DFT results

| Compound | Space group | Method | Result | lab value |
|---|---|---|---|---|
| Sr-åkermanite (Sr2MgSi2O7) | P-421m | G₀W₀@r2SCAN | computed band gap by G0W0 7.78 eV | optical gap 7.29 eV (powder, 10 K, host exciton peak in synchrotron VUV excitation spectrum) |
| KNd2NbO6 | C2/m, no. 12 | r2SCAN+rVV10 | volume 15.0 Å³/atom | - |